Simulation summary

wurtzite AlN, +2.4% biaxial strain in the (0001) plane by r2SCAN -> lowest optical phonon at the zone centre (negative if imaginary) 257.2 cm⁻¹, mean electronic relative permittivity 4.262; vs experiment: unstrained AlN (P63mc): electronic permittivity = 4.6
MgSnAl4O8 (space group C2/m) by SevenNet-l3i5 (machine-learned potential) -> lowest optical phonon at the zone centre (negative if imaginary) -117.5 cm⁻¹
Li₃BaGaTe₄ (space group P4̄3m, no. 215) by PBEsol -> lowest optical phonon at the zone centre (negative if imaginary) 42.47 cm⁻¹
TiO₂ (space group P4₂/nmc, no. 137) by PBEsol -> lowest optical phonon at the zone centre (negative if imaginary) -102.0 cm⁻¹, mean electronic relative permittivity 8.085, long-wavelength refractive index (mean over directions) 2.843, birefringence (extraordinary less ordinary index) -0.447; vs experiment: TiO2 (P42/mnm): electronic permittivity = 6.34 (average over crystal directions); TiO2 (anatase, I41/amd): refractive index = 2.52 (powder, pigment); TiO2 (rutile, P42/mnm): size of the birefringence = 0.287 (at 589 nm)
KRuHf₂O₆ (space group C2/m, no. 12) by MACE-MPA-0 (machine-learned potential) -> lowest optical phonon at the zone centre (negative if imaginary) -83.76 cm⁻¹
NiO (space group P4₂/mmc, no. 131) by PBEsol -> lowest optical phonon at the zone centre (negative if imaginary) 216.3 cm⁻¹
half-Heusler YPtBi, -4.5% biaxial strain in the (111) plane by PET-OMat-S (machine-learned potential) -> lowest optical phonon at the zone centre (negative if imaginary) 105.6 cm⁻¹
GeSi₂ (space group Imm2, no. 44), +0.8% biaxial strain in the (001) plane by PBEsol -> lowest optical phonon at the zone centre (negative if imaginary) 98.17 cm⁻¹